At the PBEsol level, KCuGaF6 (C2) shows a maximum local spin moment of 0.726 Bohr magnetons. According to TASK, inverse Heusler Mn2CoAl (F-43m) (+1.8% shear strain between [110] and [001]) has a maximum local spin moment of 3.655 Bohr magnetons. At the r2SCAN level, triclinic cobalt thallium oxide (Co2TlO3) (P-1, No. 2) shows a maximum local spin moment of 2.680 Bohr magnetons. According to LDA, monoclinic Br2FeH4O2 (C2/m, No. 12) (spins parallel) has a maximum local spin moment of 3.496 Bohr magnetons. At the PBEsol+U+SOC level, tetragonal calcium nickel nitride (Ca2NiN2) (I4/mmm, No. 139) (+3.6% shear strain between [001] and [110]) shows a maximum local spin moment of 1.242 Bohr magnetons and a max. abs. orbital moment on a single atom of 0.134 Bohr magnetons. According to HSE06, RuAgF6 (P-31c) (at 20 GPa) has a maximum local spin moment of 1.773 Bohr magnetons. According to HSE06, tetragonal neptunium palladium silicide (NpPd2Si2) (I4/mmm, No. 139) (+3.6% biaxial strain in the (110) plane) (remark: not the ground state; doubtful: the result may have an error that comes from the set-up or the analysis) has a maximum local spin moment of 3.769 Bohr magnetons. According to HLE16, rhombohedral cadmium chromium fluoride (CdCrF6) (R-3, No. 148) has a maximum local spin moment of 2.388 Bohr magnetons. According to PBEsol, Sr2HfNiO6 (P4/mmm) has a maximum local spin moment of 0.000 Bohr magnetons. At the PBEsol level, K2NiPbO4 (P2/m) (spins alternating (100) planes) shows a maximum local spin moment of 1.551 Bohr magnetons and a relative energy E_rel (FM-initialized state taken as zero) of -14.35 meV per Ni atom. At the ωB97X level, Li4NpO5 (I4/m) shows a maximum local spin moment of 1.207 Bohr magnetons. At the HSE06 level, tetragonal magnesium manganese oxide (Mg7MnO8) (P4/mmm, No. 123) shows a maximum local spin moment of 4.547 Bohr magnetons. At the HSE06 level, InMnVF6 (P-31c) shows a maximum local spin moment of 4.645 Bohr magnetons. Experimentally, unstrained MoNiO4 (C2/m) has an ordered moment of 1.62 μB (for Ni, 1.5 K, neutron powder diffraction). At the PBEsol level, α-MoNiO4 (+0.8% biaxial strain in the (001) plane) shows a maximum local spin moment of 1.521 Bohr magnetons, an energy relative to the unstrained structure of 1.040 meV per atom and a direction-averaged in-plane stress σip (positive for tension) of 1.747 GPa. According to LDA+U, tetragonal scandium silver copper fluoride (ScAgCu2F8) (I-4, No. 82) (remark: doubtful) has a maximum local spin moment of 0.821 Bohr magnetons. At the BEEF-vdW level, rhombohedral yttrium cobalt chromium oxide (Y2CoCrO6) (R-3, No. 148) (on the lattice of La2CoCrO6) shows a maximum local spin moment of 2.722 Bohr magnetons.